First-principles data

cubic silicon(IV) oxide (SiO₂) (Fd-3m, #227) by QSGW with the vertex -> E_g (QSGW with vertex corrections) 10.19 eV, E_g^dir (QSGW + vertex) 10.19 eV; vs lab value: SiO2 (P42/mnm): optical gap 8.75 eV (single crystal, 290 K, optical absorption threshold); SiO2 (quartz, P3121): band gap 9.0 eV (approximate)
Pm-3m BaNbO3(100) on Pm-3m ScF3(100) by r²SCAN+rVV10 -> shortest distance across the interface 2.69 Å, interface dipole Δ -1.74 eV